DFT results

At the r2SCAN meta-GGA level, ScRhCu₂ (space group P4/mmm) shows a lattice parameter along the a axis of 3.708 Å and a c of 4.054 Å. According to r2SCAN meta-GGA, tin at the gallium position (Sn_Ga) in Sr₂RhGa (space group R3m) (substituted fraction x = 1/7) has a lattice parameter along the a axis of 4.334 Å, a c of 24.64 Å, an average distance from the impurity site to the 3 nearest atoms of 2.642 Å and a change in cell volume per atom of 1.115 %. At the r2SCAN meta-GGA level, Hf2PdP2 (space group P63/mmc) shows a lattice parameter along the a axis of 3.908 Å, a c of 12.80 Å, a crystallographic density D_x of 10.30 g/cm3, an average nearest-neighbor distance of 2.473 Å and a smallest interatomic separation of 2.257 Å. At the r2SCAN meta-GGA level, yttrium at the calcium position (Y_Ca) in CaMgSn₆ (space group P4/mmm) (substituted fraction x = 1/4) shows a lattice parameter along the a axis of 4.720 Å, a c of 9.332 Å, an average distance from the impurity site to the 12 nearest atoms of 3.335 Å and a change in cell volume per atom of -0.381 %. According to r2SCAN meta-GGA, Ti3TaIn2 (space group P4/mmm) has a lattice parameter along the a axis of 3.313 Å, a c of 10.13 Å, a crystallographic density D_x of 8.279 g/cm3, an average nearest-neighbor distance of 2.861 Å and a smallest interatomic separation of 2.782 Å. According to HSE06 hybrid DFT, InAl2P3 (space group Cc) has a lattice parameter along the a axis of 6.865 Å, a cell length b of 11.91 Å, a c of 6.862 Å, a crystallographic density D_x of 3.285 g/cm3, an average nearest-neighbor distance of 2.393 Å and a lattice angle β of the conventional cell of 109.3 °. According to r2SCAN meta-GGA, Cl substituting for B in Ni2B (space group I4/mcm) (1 in 8) has a lattice parameter along the a axis of 4.988 Å, a c of 4.356 Å, an average distance from the impurity site to the 10 nearest atoms of 2.317 Å and a change in cell volume per atom of 5.925 %. At the r2SCAN meta-GGA level, GaAl₄BN₆ (space group P3) shows a lattice parameter along the a axis of 5.256 Å and a c of 4.863 Å. According to DFT (PBEsol), HfCoGe (space group P-62c) has a lattice parameter along the a axis of 6.633 Å and a c of 6.922 Å. According to r2SCAN meta-GGA, KAuCl2 (space group C2/m) has a lattice parameter along the a axis of 8.524 Å, a cell length b of 4.825 Å, a c of 7.735 Å, a crystallographic density D_x of 3.391 g/cm3, an average nearest-neighbor distance of 2.490 Å and a lattice angle β of the conventional cell of 109.1 °. According to r2SCAN meta-GGA, NaHgPbSb (space group F-43m) has a lattice parameter along the a axis of 7.696 Å. At the r2SCAN meta-GGA level, bromine at the oxygen position (Br_O) (site 5 of 5) in BaIrO₃ (barium iridium trioxide) (space group C2/c) (substituted fraction x = 1/18) shows a lattice parameter along the a axis of 5.753 Å, a cell length b of 10.11 Å, a c of 14.64 Å, an average distance from the impurity site to the 2 nearest atoms of 2.507 Å and a change in cell volume per atom of 3.783 %. At the r2SCAN meta-GGA level, Ta substituting for Ti (site 1 of 2) in Ti3Pt3GeSi2 (space group Imm2) (1 in 12) shows a lattice parameter along the a axis of 4.174 Å, a cell length b of 12.52 Å, a c of 5.900 Å, an average distance from the impurity site to the 4 nearest atoms of 2.564 Å and a change in cell volume per atom of 0.430 %. According to r2SCAN meta-GGA, In3PAs2 (space group Pm) has a lattice parameter along the a axis of 7.395 Å, a cell length b of 4.273 Å, a c of 10.46 Å and a lattice angle β of the conventional cell of 90.05 °. According to r2SCAN meta-GGA, cadmium at the silver position (Cd_Ag) (site 2 of 2) in MgAg₆Bi (space group P-6m2) (substituted fraction x = 1/18) has a lattice parameter along the a axis of 6.057 Å, a c of 4.797 Å, an average distance from the impurity site to the 12 nearest atoms of 3.025 Å and a change in cell volume per atom of 0.938 %. At the DFT (PBEsol) level, K2LiNiF6 (space group Fm-3m) shows a lattice parameter along the a axis of 7.874 Å. According to r2SCAN+rVV10, bismuth at the tellurium position (Bi_Te) (site 5 of 10) in Ta₄WTe₁₀ (space group Cm) (substituted fraction x = 1/30) has a lattice parameter along the a axis of 6.326 Å, a cell length b of 3.643 Å, a c of 35.11 Å, an average distance from the impurity site to the 3 nearest atoms of 2.974 Å and a change in cell volume per atom of -0.187 %. At the DFT (PBEsol) level, Mn3Ge (space group Pm-3n) shows a lattice parameter along the a axis of 4.469 Å, a crystallographic density D_x of 8.837 g/cm3, an average nearest-neighbor distance of 2.300 Å and a mean bond length at the Mn site for 14-fold coordination of 2.597 Å. At the r2SCAN meta-GGA level, Ta₂Co (space group I4/mcm) shows a lattice parameter along the a axis of 6.080 Å, a c of 4.965 Å, a crystallographic density D_x of 15.23 g/cm3, an average nearest-neighbor distance of 2.559 Å and a smallest interatomic separation of 2.483 Å. As measured, it has a = 6.116, c = 4.969 Å (diffraction). According to r2SCAN meta-GGA, tin at the antimony position (Sn_Sb) in Ba₃Sb₂P (space group P-62m) (dopant: Sn, 8.33%) has a lattice parameter along the a axis of 9.026 Å, a c of 6.811 Å, an average nearest-neighbor distance at the doped site of 2.867 Å and a change in cell volume per atom of 0.115 %. At the r2SCAN meta-GGA level, zirconium at the indium position (Zr_In) in chalcopyrite AIS (dopant: Zr, 12.5%) shows a lattice parameter along the a axis of 5.875 Å, a c of 11.46 Å, an average distance from the impurity site to the 4 nearest atoms of 2.462 Å and a change in cell volume per atom of 0.417 %. At the r2SCAN meta-GGA level, In7GaGeP7 (space group P1) (close pair) shows a lattice parameter along the a axis of 8.287 Å, a cell length b of 8.305 Å, a c of 13.88 Å and a minimum distance between the two germanium atoms of 3.848 Å. At the r2SCAN meta-GGA level, HfZr₂NbZn₈ (space group Cm) shows a lattice parameter along the a axis of 8.878 Å, a cell length b of 5.126 Å and a c of 8.914 Å. At the r2SCAN meta-GGA level, Si₇Ge₂Sn₅ (space group P1) shows a lattice parameter along the a axis of 4.159 Å, a cell length b of 4.161 Å and a c of 23.93 Å. At the DFT (PBEsol) level, Co3CuAu5In6 (space group P31m) (middle pair) shows a lattice parameter along the a axis of 7.604 Å, a c of 10.85 Å and a minimum distance between the two copper atoms of 4.390 Å. At the r2SCAN meta-GGA level, cadmium at the aluminum position (Cd_Al) (5-fold site) in La₂AuZn₄Al₃ (space group P-4m2) (substituted fraction x = 1/12) shows a lattice parameter along the a axis of 4.373 Å, a c of 10.59 Å, an average distance from the impurity site to the 5 nearest atoms of 2.661 Å and a change in cell volume per atom of 0.902 %. According to r2SCAN meta-GGA, silicon at the nitrogen position (Si_N) (6-fold site) in YZn₃N₃ (space group P6₃/mmc) (dopant: Si, 4.17%) has a lattice parameter along the a axis of 3.424 Å, a c of 17.38 Å and a change in cell volume per atom of 2.389 %. According to r2SCAN meta-GGA, arsenic at the germanium position (As_Ge) (site 2 of 2) in Si₂CGe (space group Cmm2) (dopant: As, 25%) has a lattice parameter along the a axis of 7.014 Å, a cell length b of 14.06 Å, a c of 4.854 Å, an average distance from the impurity site to the 4 nearest atoms of 2.353 Å and a change in cell volume per atom of -0.599 %. At the r2SCAN meta-GGA level, gold at the tungsten position (Au_W) in C40 tungsten silicide (substituted fraction x = 1/9) shows a lattice parameter along the a axis of 4.622 Å, a c of 6.620 Å, an average distance from the impurity site to the 10 nearest atoms of 2.686 Å and a change in cell volume per atom of 2.535 %. According to r2SCAN meta-GGA, lutetium at the scandium position (Lu_Sc) (site 1 of 3) in Sc₅RuAu₄ (space group P4/mmm) (dopant: Lu, 20%) has a lattice parameter along the a axis of 3.360 Å, a c of 16.95 Å, an average distance from the impurity site to the 8 nearest atoms of 3.021 Å and a change in cell volume per atom of 2.154 %. At the r2SCAN meta-GGA level, hafnium at the indium position (Hf_In) in CuAu-ordered copper indium disulfide (substituted fraction x = 1/8) shows a lattice parameter along the a axis of 3.966 Å, a c of 5.423 Å, an average distance from the impurity site to the 4 nearest atoms of 2.423 Å and a change in cell volume per atom of 0.508 %. According to r2SCAN meta-GGA, Fe₈Al₅ZnGe₂ (space group I4mm) (two solute atoms far from each other) has a lattice parameter along the a axis of 5.604 Å, a c of 24.84 Å and a minimum distance between the two zinc atoms of 5.180 Å.